DFT results

crystal	symmetry	system	theory	remark	result	experiment
trigonal In2NP	P3m1	+1.6% biaxial strain parallel to (10-10), zero out-of-plane strain	DFT-PBEsol	-	average DOS within approximately ±0.2 eV of the Fermi level 0.134 states/eV per atom; strain energy Es 6.063 meV per atom; average in-plane stress (tensile positive) 3.037 GPa	-
anti-K2NiF4-type Ba4Sb2O	-	ε_[110] = -3%, uniaxial	DFT-r2SCAN	-	lattice constant a 5.217 Å; cell parameter along the c axis 18.51 Å; mass per unit volume 5.336 g/cm3; mean NN distance 3.033 Å; shortest O–neighbor distance in the first coordination shell 2.608 Å; longest center-to-vertex distance in the O coordination polyhedron 2.608 Å	unstrained Ba4Sb2O (I4/mmm): a = 5.116, c = 17.946 Å (diffraction)
tetragonal VCoInF6	P42nm	-	DFT-r2SCAN	-	total magnetic moment per atom 0.00 μB per atom	-
orthorhombic ordered PbGe0.5Si0.5O4	Cmm2	(010) plane strained biaxially by +1.5%	DFT-HSE06	-	computed band gap Eg 0.94 eV	-
orthorhombic TiW2NbO8	Cmmm	-	DFT-r2SCAN	doubtful: it includes the strain energy of another functional's geometry	formation enthalpy -2.50 eV per atom	-
triclinic Hf2N2O	P-1	-	DFT (LDA)	doubtful: it includes the strain energy of another functional's geometry	E − E(P2/c ordering) 12.49 meV per atom	-
tetragonal Pt2NiRu	P4/mmm	-	RPBE	-	average DOS within approximately ±0.2 eV of the Fermi level 1.419 states/eV per atom; average Fermi velocity 2.511 10⁵ m/s; DOS spin polarization near EF -28.28 %; maximum local spin moment 0.420 μB	-
orthorhombic Mo2HfSrP6	Pma2	+1.5% biaxial strain parallel to (001), zero out-of-plane strain	DFT-PBEsol	-	computed band gap Eg 0.00 eV	-
Al4PSb3	P-4m2	+3% shear strain between [001] and [110]	DFT-PBEsol	-	strain energy Es 2.978 meV per atom; shear stress component 1.185 GPa	-
trigonal ordered Sn0.125Si0.875C	P3m1	-	PBEsol+D3(BJ)	-	me* 0.38 m_e	-
Ge3S2Se	P-3m1	-	DFT-PBEsol	-	mass per unit volume 5.049 g/cm3; mean NN distance 2.698 Å; lattice constant a 3.826 Å; cell parameter along the c axis 18.73 Å; average Ge-site bond length (6 nearest neighbors) 2.705 Å	-
TaNb2AsO10	Pm	-	DFT-r2SCAN	doubtful	directional harmonic mean hole mass ⟨1/mh*⟩⁻¹ 8.932 m_e	-
gamma′-Ni4N	-	(110) plane strained biaxially by -1%	DFT-PBE	-	volume 10.3 A^3/atom	-
rhombohedral SnCdS3	R32	applied [0001]–[11-20] shear of +1.5%	DFT (LDA)	doubtful: the k-mesh, or the interpolation on it, may be too coarse	average DOS within approximately ±0.2 eV of the Fermi level 0.025 states/eV per atom	-
monoclinic TiSi2O6	C2	(100) plane strained biaxially by +1%	DFT-PBE	-	volume 14.8 A^3/atom	-
Heusler InCu2Y	-	-	DFT-PBE	-	volume 18.6 A^3/atom	volume 17.98 Å³/atom (diffraction)